DFT results

When silicon dioxide (SiO$_2$) (No. 64) (+1.5% strain applied along the [010] axis) is calculated with PBE+D3(BJ), the theoretical E$_g$ is 6.24 eV. Experiment gives unstrained SiO2 (phase not stated) a band gap of 8.95 eV.

When IrMoO$_5$ (No. 38) (+1.5% equibiaxial strain in (001)) is calculated with DFT-PBE, the atomic volume is 13.5 Å^3/atom.

We ran DFT-PBEsol on a freestanding sheet of molybdenum ditelluride (MoTe$_2$) and found that its formation energy per atom is -0.26 eV per atom.

When MgZnO$_2$ (No. 156) is calculated with GW (G0W0 from PBE), the theoretical lowest direct band-gap energy E$_{dir}$ is 3.090 eV. Experimentally, MgZnO2 (alloy, P63mc) has a band gap of 4.5 eV (film).

We ran DFT (r2SCAN) on Al5NP3As (Imm2) and found that its conduction-band effective mass is 0.33 mₑ.

We ran HSE06@PBE on As$_2$TaNbO$_8$ (No. 6) and found that its theoretical lowest direct band-gap energy E$_{dir}$ is 3.430 eV.

We ran DFT-PBE on Rb2ZrWCl6 (P-3m1) (on the lattice of Cs2ZrWCl6) and found that its theoretical E$_g$ is 0.38 eV.

We ran MACE-MPA-0 (machine-learned potential) on NaSb (No. 123) and found that its modulus of rigidity (Hill average) is 16.19 GPa, its VRH Young's modulus is 42.10 GPa, its C11 is 67.09 GPa, its C12 is 24.89 GPa, its C13 is 16.55 GPa and its C33 is 66.08 GPa.